[PET-OMat-S (machine-learned potential)] TaRuCoAl in P4mm: volume per atom = 14 Å3/atom
[GW (G0W0@PBE)] GeSi2 in C2/m, +3% uniaxial strain along [100]: calculated band-gap energy = 0.7 eV
[DFT (LDA)] Ga4AlP2As3 in R3m, +1% biaxial strain in the (0001) plane, other dimensions held: CBM effective mass = 0.07 mₑ
[rev-vdW-DF2] BiCoO2S in Pmm2, external pressure of 3 GPa: total magnetic moment per atom = 0.0 μB/atom
[DFT (r2SCAN)] wurtz-stannite Li2CdSnS4, -1.5% biaxial strain parallel to (010): lattice parameter a = 7.886 Å, lattice parameter b = 7.083 Å, c-axis length = 6.433 Å, density ρ = 3.450 g/cm³, nearest-neighbor distance averaged over all atoms = 2.412 Å, shortest Li–X distance (X in the first shell) = 2.391 Å; vs measured: Li2CdSnS4 (Pmn21): a = 7.955, b = 6.968, c = 6.489 Å (single crystal, 295 K, single-crystal X-ray diffraction, on the paper's own axes)
[DFT (r2SCAN)] strontium calcium titanium oxide (SrCaTi2O6) in I-42m, -3.6% biaxial strain parallel to (001): wavenumber of the lowest-lying optical phonon at the Brillouin zone centre (negative if imaginary) = -148.3 cm^-1, mean clamped-ion dielectric constant = 5.635, isotropically averaged refractive index n(λ → ∞) = 2.374, refractive index difference ne − no = -0.048
[DFT (PBE)] vanadium molybdenum arsenide (VMo2As) in I-42m: lattice parameter a = 9.920 Å, c-axis length = 4.881 Å
[DFT (PBE)] lead hafnium niobium oxide (Pb3HfNb2O9) in Cmmm: volume per atom = 14 Å3/atom
[DFT (LDA)] tin lead oxide (SnPbO3) in Amm2, (001) biaxial strain, ε∥ = -3.6%, ε⊥ = 0: orientationally averaged effective hole mass (harmonic average) = 0.639 mₑ, mean in-plane stress (negative in compression) = -16.44 GPa
[DFT (r2SCAN)] Ta-Cu compound TaCu in R-3m: volume per atom = 15 Å3/atom
[DFT (PBEsol)] potassium lanthanum oxide (KLaO2) in R-3m, with the lattice vectors of KGdO2: nearest-neighbor distance averaged over all atoms = 2.465 Å, mean distance between the lanthanum site and the 6 closest atoms = 2.379 Å
[r2SCAN+rVV10] SiC in P63/mmc, external pressure of 4 GPa: volume per atom = 13 Å3/atom; vs measured: SiC (R3m) at ambient pressure: volume 10.33 Å³/atom (diffraction)
[DFT (r2SCAN)] sodium scandium fluoride (NaScF4) in R-3m: volume per atom = 12 Å3/atom; vs measured: NaScF4 (P31): volume 12.50 Å³/atom (293 K, diffraction)
[PET-OMAD-S (machine-learned potential)] Ta4WNbC6 in P3m1: ΔHf = -0.5 eV/atom
[PBE+D3(BJ)] CuGaI3Br in Cm: volume per atom = 29 Å3/atom
[Stillinger-Weber (force field)] WMoSe4, sheet, +1.2% uniaxial strain in its plane, at right angles to a shortest lattice vector: elastic strain energy = 1.585 meV per atom, σ2D (uniaxial, tensile positive) = 1.348 N/m
[vdW-DF2] strontium lanthanum tantalum oxide (Sr2LaTaO6) in Pmm2, external pressure of 2 GPa: calculated Eg^dir = 2.641 eV
[PET-MAD-S 1.6+D3(BJ) (machine-learned potential)] BeZnSeTe in Pmm2, (100) biaxial strain, ε∥ = +3.6%, ε⊥ = 0: elastic strain energy = 10.60 meV per atom, mean in-plane stress (negative in compression) = 1.900 GPa
[PBE+D3(BJ)] hafnium titanium sulfide (Hf3TiS8) in P2/m, +1.5% biaxial strain parallel to (001): maximum distance from Hf to its first-shell neighbors = 2.543 Å, strain along the (001) plane normal = -0.600 %
[PET-OMAD-S (machine-learned potential)] hafnium titanium nitride (Hf4Ti3N7) in C2/m: ΔHf = -1.9 eV/atom
[PBE0] sodium copper oxide (NaCuO) in I4/mmm, +2% biaxial strain parallel to (001): calculated Eg^dir = 3.521 eV
[DFT (r2SCAN)] cadmium zinc oxide (CdZn3O4) in Cm: CBM effective mass = 0.14 mₑ
[DFT (r2SCAN)] ThHg2 in P63/mmc, -3.6% biaxial strain in the (10-10) plane, other dimensions held (remark: without LO-TO splitting): highest Γ-point phonon frequency = 150 cm^-1
[DFT (r2SCAN)] barium titanium niobium sulfide (Ba2TiNbS6) in P-3m1: D(E) averaged from about 0.2 eV below to about 0.2 eV above EF = 0.098 states/eV per atom